First-principles data

[LDA] rock salt InN, (001) slab, 9.4 Å film (remark: doubtful): density of states within about 0.2 eV of the Fermi level = 0.121 states/eV per atom
[GGA-PBEsol] HfZr3Al12 (Amm2) (remark: doubtful: it relaxed to a cell whose proportions differ from the given one's by over 8%): volume = 17.0 Å³ per atom
[r²SCAN] wurtzite GaSb (P6_3mc), (11-20) slab, 6.4 Å film: surface energy = 0.51 J/m²
[r²SCAN] NbWTe4 (P-6m2), I_Te center (next to 3 W), 1 in 16 (remark: doubtful: the average over energy may be far from the value at the Fermi level itself, and can even change the other way): density of states within about 0.4 eV of the Fermi level = 0.440 states/eV per atom
[GGA-PBEsol] MnTe2 (Pa-3): density of states within about 0.4 eV of the Fermi level = 0.867 states/eV per atom, spin polarisation near the Fermi level = -81.39 %, largest spin moment on one atom = 1.188 μB; vs experiment: ordered moment 4.28 μB (for Mn, at 4 K)
[Stillinger-Weber (force field)] Zn3SeTe2 (P3m1): shear modulus (Hill average) = 28.30 GPa, Young's modulus (Hill average) = 74.76 GPa, elastic constant C11 = 114.6 GPa, elastic constant C12 = 54.23 GPa, elastic constant C13 = 45.31 GPa, elastic constant C33 = 107.5 GPa
[SevenNet-0 (machine-learned potential)] Pb3Hf2TiO9 (P3m1): volume = 14.0 Å³ per atom
[HSE06@PBE] HfSSe (P3m1), 2D sheet, 3 layers: calculated band gap = 1.38 eV